Simulation summary

Al1 Co1 Ir1 W1 [No. 99], using the TiIrCoAl cell parameters by DFT-PBEsol → mean distance to the nearest neighbour 2.519 Å, mean distance from the W site to its 14 nearest neighbours 2.770 Å
Al7P3Sb4 [Imm2] by PET-OMat-S (machine-learned potential) → bulk modulus 60 GPa
Re1 Se2 Te2 W1 [No. 187] by DFT-PBE (remark: doubtful: it includes the strain energy of another functional's geometry) → formation energy -0.14 eV per atom
HfNb2TiSi4 [R3m] by MACE-MPA-0 (machine-learned potential) → bulk modulus 122 GPa
YGa3O6 [R3], on the lattice of InGa3O6 by DFT-PBE → mean distance to the nearest neighbour 1.970 Å, mean distance from the Y site to its 6 nearest neighbours 2.277 Å
cubic CaZrO3 [Pm-3m], at 1.5 GPa by DFT-PBE (remark: doubtful) → hole mass (harmonic mean over directions) 1.251 m_e
Mo1 Si8 Ti4 W3 [No. 6], +0.8% (010) biaxial strain by DFT-PBEsol → density of states within about 0.4 eV of the Fermi level 0.635 states/eV per atom, energy relative to the unstrained cell 1.865 meV/atom, mean in-plane stress, positive in tension 2.392 GPa
SnGeSe4 [Cmmm] by PBE+D3(BJ) → density of states within about 0.2 eV of the Fermi level 0.445 states/eV per atom
Au3 Ga3 Sb2 [No. 25] by DFT-PBE → lattice constant a 4.620 Å, lattice constant b 8.145 Å, lattice constant c 5.024 Å, density 9.167 g/cm³, mean distance to the nearest neighbour 2.634 Å
Ag1 Ta1 [No. 129], using the ZrAg cell parameters by DFT (r2SCAN) (remark: without LO-TO splitting) → highest zone-center phonon 140 cm⁻¹
Al1 As1 In1 P1 [No. 156] by HSE06@PBE → calculated band gap 1.30 eV
Bi1 F6 Li1 Mn1 [No. 150] by PBE+U → magnetic moment 0.56 μB per atom
Al1 B4 Ga1 N6 [No. 6], -2% (001) biaxial strain by HSE06@PBE → calculated smallest direct gap 3.975 eV
A15 Zr3Au [Pm-3n], -1% biaxial strain in the (110) plane by DFT (r2SCAN) → density of states within about 0.2 eV of the Fermi level 0.943 states/eV per atom
Hf1 O8 Si2 Zr1 [No. 47] by DFT-PBE → volume 10.8 Å³ per atom
Al1 In4 Sb5 [No. 44] by PBEsol+D3(BJ) → volume 32.8 Å³ per atom
tantalum digermanide (TaGe₂) [No. 139] by PET-OMAD-S (machine-learned potential) (remark: without LO-TO splitting) → highest zone-center phonon 212 cm⁻¹
AgI [Fm-3m] by PBE0@PBE → calculated smallest direct gap 3.930 eV; vs experimental value: AgI (P63mc): band gap = 2.8 eV
WMoSi4 [P2], +1.5% biaxial strain in the (100) plane, other dimensions held by PBE0 (remark: doubtful: the step to a band edge, which was taken from another method's bands, may not hold here) → calculated smallest direct gap 1.707 eV
wurtzite lithium chloride, [0001] axis strained uniaxially by +1.6% by PET-OMat-S (machine-learned potential) → volume 21.0 Å³ per atom; vs experimental value: unstrained LiCl (Fm-3m): volume = 17.00 Å³/atom (diffraction)
Cu1 Hg1 I4 [No. 115] by PBE+D3(BJ) → volume 35.7 Å³ per atom
rhombohedral tungsten disulfide by DFT (LDA) → energy relative to the trigonal prismatic (2H) structure 1.49 meV/atom, shear modulus (Hill average) 54.45 GPa, Young's modulus (Hill average) 130.7 GPa, Poisson's ratio (Hill average) 0.200; vs experimental value: WS2 (P63/mmc): Young's modulus = 302.4 GPa (monolayer)
rock-salt zinc oxide, +1% (001) biaxial strain by DFT (LDA) → energy relative to the unstrained cell 1.359 meV/atom, mean in-plane stress, positive in tension 2.311 GPa
Bi1 Se3 [No. 123] by PBE+D3(BJ) → formation energy 0.17 eV per atom